| compound | symmetry | system | theory | remark | result | lab value |
|---|---|---|---|---|---|---|
| Li$_{2}$TaNbO$_{6}$ | #148 | external pressure of 2 GPa | GGA-PBEsol | - | lattice constant a 5.140 Å; unit-cell parameter c 13.68 Å; ρ$_{calc}$ 6.105 g/cm^3; mean nearest-neighbour distance 1.973 Å; shortest Ta–neighbor distance in the first coordination shell 1.979 Å; distance from Ta to its farthest first-shell neighbor 1.979 Å | - |
| Zn$_{2}$Cr$_{2}$Ti$_{2}$O$_{9}$ | #165 | - | PBE+U | - | lattice constant a 5.143 Å; unit-cell parameter c 13.80 Å | - |
| Sn3Ge7 | Cm | - | GGA-PBE | - | lattice constant a 14.10 Å; b lattice parameter 4.250 Å; unit-cell parameter c 10.49 Å; ρ$_{calc}$ 5.236 g/cm^3; mean nearest-neighbour distance 2.562 Å; conventional-cell β 119.2 degrees | - |
| KLiAu2S2 | Amm2 | -0.8% biaxial strain in the (001) plane | GGA-PBE | doubtful | lattice constant a 6.380 Å | - |
| Rb$_{2}$TaNbO$_{6}$ | #225 | - | r²SCAN | - | lattice constant a 8.080 Å; ρ$_{calc}$ 6.809 g/cm^3; mean nearest-neighbour distance 2.187 Å | - |
| γ-SnF2 | P41212 | +1% biaxial strain in the (001) plane | GGA-PBEsol | - | lattice constant a 5.101 Å; unit-cell parameter c 8.139 Å; ρ$_{calc}$ 4.915 g/cm^3; mean nearest-neighbour distance 2.126 Å; shortest Sn–neighbor distance in the first coordination shell 2.126 Å; distance from Sn to its farthest first-shell neighbor 2.332 Å | unstrained SnF2 (monoclinic, C2/c): density 4.85 g/cm³ |
| Al2GaInN4 | P3m1, no. 156 | uniaxially strained by +2% along [0001] | GGA-PBE | - | lattice constant a 3.238 Å; unit-cell parameter c 10.88 Å; ρ$_{calc}$ 4.952 g/cm^3; mean nearest-neighbour distance 1.956 Å; shortest Ga–neighbor distance in the first coordination shell 1.992 Å; distance from Ga to its farthest first-shell neighbor 1.995 Å | - |
| Cr$_{2}$CoGa | #225 | external pressure of 4.5 GPa | GGA-PBE | - | lattice constant a 5.856 Å; ρ$_{calc}$ 7.693 g/cm^3; mean nearest-neighbour distance 2.536 Å; shortest Co–neighbor distance in the first coordination shell 2.536 Å; distance from Co to its farthest first-shell neighbor 2.536 Å; ΔV/V -2.686 % | - |
| Zn$_{6}$SeTe$_{5}$ | #156 | -2% uniaxial strain parallel to [1-100] | GGA-PBEsol | - | lattice constant a 4.180 Å; unit-cell parameter c 20.95 Å; ρ$_{calc}$ 5.729 g/cm^3; mean nearest-neighbour distance 2.565 Å; shortest Te–neighbor distance in the first coordination shell 2.596 Å; distance from Te to its farthest first-shell neighbor 2.637 Å | - |
| Ba2FeNbO6 | Amm2 | +1.6% biaxial strain in the (001) plane | GGA-PBE | - | lattice constant a 8.556 Å; b lattice parameter 5.797 Å; unit-cell parameter c 5.657 Å; ρ$_{calc}$ 6.147 g/cm^3; mean nearest-neighbour distance 2.148 Å; shortest Nb–neighbor distance in the first coordination shell 1.949 Å | - |
| ZrNb$_{3}$Si$_{2}$C$_{6}$ | #156 | - | r²SCAN | - | lattice constant a 3.310 Å; unit-cell parameter c 16.79 Å; ρ$_{calc}$ 5.193 g/cm^3; mean nearest-neighbour distance 2.001 Å | - |
| In$_{2}$GaAlO$_{6}$ | #8 | - | LDA | - | lattice constant a 11.87 Å; b lattice parameter 3.133 Å; unit-cell parameter c 5.933 Å; ρ$_{calc}$ 6.396 g/cm^3; mean nearest-neighbour distance 1.911 Å; conventional-cell β 96.23 degrees | - |
| Gd4PrCo6Hg11 | Cmmm | - | PBE+U | - | lattice constant a 14.51 Å; b lattice parameter 14.78 Å; unit-cell parameter c 4.352 Å | - |
| LuBiAl2O6 | R3 | - | GGA-PBE | - | lattice constant a 5.342 Å; unit-cell parameter c 13.20 Å; ρ$_{calc}$ 8.153 g/cm^3; mean nearest-neighbour distance 1.986 Å | - |
| HfTi$_{2}$Mo$_{3}$N$_{6}$ | #156 | biaxial ε$_{∥}$ = +1.6%, (0001) plane | r²SCAN | - | lattice constant a 2.956 Å; unit-cell parameter c 16.55 Å; ρ$_{calc}$ 8.567 g/cm^3; mean nearest-neighbour distance 2.177 Å; shortest Ti–neighbor distance in the first coordination shell 2.122 Å; distance from Ti to its farthest first-shell neighbor 2.154 Å | - |
| InSbTe3 | Cm | at 2 GPa | GGA-PBEsol | - | lattice constant a 13.05 Å; b lattice parameter 4.175 Å; unit-cell parameter c 6.352 Å; ρ$_{calc}$ 6.278 g/cm^3; mean nearest-neighbour distance 2.790 Å; shortest In–neighbor distance in the first coordination shell 2.780 Å | - |
| cubic double perovskite CoPb$_{2}$TeO$_{6}$ | - | - | GGA-PBE | not the ground state | lattice constant a 8.095 Å; ρ$_{calc}$ 8.727 g/cm^3 | a = 8.005 Å (diffraction), density 8.994 g/cm³ (cubic, single crystal, X-ray density from cell) |
| GaAl$_{2}$As$_{2}$Sb | #156 | - | LDA | - | lattice constant a 4.098 Å; unit-cell parameter c 10.08 Å; ρ$_{calc}$ 4.479 g/cm^3; mean nearest-neighbour distance 2.472 Å | - |
| ReSTe | #187 | external pressure of 2 GPa | PBE+D3(BJ) | - | lattice constant a 3.280 Å; unit-cell parameter c 12.48 Å; ρ$_{calc}$ 9.876 g/cm^3; mean nearest-neighbour distance 2.549 Å; shortest Re–neighbor distance in the first coordination shell 2.392 Å; distance from Re to its farthest first-shell neighbor 2.706 Å | - |
| YGe$_{2}$SbTe$_{5}$ | #156 | external pressure of 2 GPa | rev-vdW-DF2 | - | lattice constant a 4.215 Å; unit-cell parameter c 16.96 Å; ρ$_{calc}$ 6.324 g/cm^3; mean nearest-neighbour distance 2.949 Å; shortest Te–neighbor distance in the first coordination shell 2.890 Å; distance from Te to its farthest first-shell neighbor 3.226 Å | - |
| HfSSe | #156 | biaxial ε$_{∥}$ = +1.5%, (0001) plane | r2SCAN+D3(BJ) | - | lattice constant a 3.738 Å; unit-cell parameter c 23.97 Å; ρ$_{calc}$ 6.631 g/cm^3; mean nearest-neighbour distance 2.600 Å; shortest Se–neighbor distance in the first coordination shell 2.660 Å; distance from Se to its farthest first-shell neighbor 2.674 Å | - |
| B20 PtAl | #198 | external pressure of 3 GPa | r²SCAN | - | lattice constant a 4.855 Å; ρ$_{calc}$ 12.89 g/cm^3; mean nearest-neighbour distance 2.593 Å; shortest Pt–neighbor distance in the first coordination shell 2.593 Å; distance from Pt to its farthest first-shell neighbor 2.612 Å; ΔV/V -1.401 % | PtAl (FeSi type, P213) at ambient pressure: a = 4.863 Å (powder XRD with LaB6 standard); PtAl (P213) at ambient pressure: density 12.8 g/cm³ (X-ray) |
| LaOH | Fddd | - | GGA-PBE | - | lattice constant a 7.664 Å; b lattice parameter 9.518 Å; unit-cell parameter c 11.56 Å; ρ$_{calc}$ 4.914 g/cm^3; mean nearest-neighbour distance 2.410 Å; shortest H–neighbor distance in the first coordination shell 2.410 Å | - |
| Au$_{2}$Ni$_{2}$Pd$_{2}$InGe | #156 | external pressure of 3 GPa | GGA-PBEsol | - | lattice constant a 2.876 Å; unit-cell parameter c 33.42 Å; ρ$_{calc}$ 12.64 g/cm^3; mean nearest-neighbour distance 2.570 Å; shortest Pd–neighbor distance in the first coordination shell 2.572 Å; distance from Pd to its farthest first-shell neighbor 2.876 Å | - |